{"compound": "BeAl2O4", "space_group": "No. 227", "method": "r2SCAN meta-GGA", "cell volume per atom [Å³ per atom]": 8, "experimental value": "BeAl2O4 (Pnma): volume = 8.14 Å³/atom (diffraction)"}
{"compound": "Na2Cd4S5", "space_group": "No. 156", "method": "r²SCANh", "ΔH_f [eV atom⁻¹]": -0.9}
{"compound": "LiVO2", "space_group": "No. 12", "method": "constrained RPA (on PBEsol's bands without spin)", "on-site Coulomb repulsion U in the frontier d bands from constrained RPA [eV]": 4.1, "Hund's exchange J_H of the frontier d bands from constrained RPA [eV]": 0.45, "U_cRPA/W for the frontier d states": 1.83, "ion-to-ion electron-transfer cost over the orbitals' spread due to hopping": 1.27}
{"compound": "LuPd3", "space_group": "No. 221", "method": "r2SCAN meta-GGA", "calculated band gap [eV]": 0.0, "experimental value": "band gap = 0 eV (a metal, no gap)"}
{"compound": "RbKAu2S6", "space_group": "No. 5", "method": "r²SCAN+rVV10", "ΔH_f [eV atom⁻¹]": -0.5}
{"compound": "AgBiOI2", "space_group": "P4/nmm", "method": "r²SCAN+rVV10", "ΔH_f [eV atom⁻¹]": -0.7}
{"compound": "BaIn2SnS6", "space_group": "No. 12", "method": "DFT (PBE)", "theoretical density [g cm⁻³]": 3.97, "energy relative to competing phases [meV per atom]": 30, "cohesive energy (E_coh) [eV atom⁻¹]": 3.66}
{"compound": "Mn6GaSn", "space_group": "No. 187", "method": "r2SCAN meta-GGA", "ΔH_f [eV atom⁻¹]": -0.1}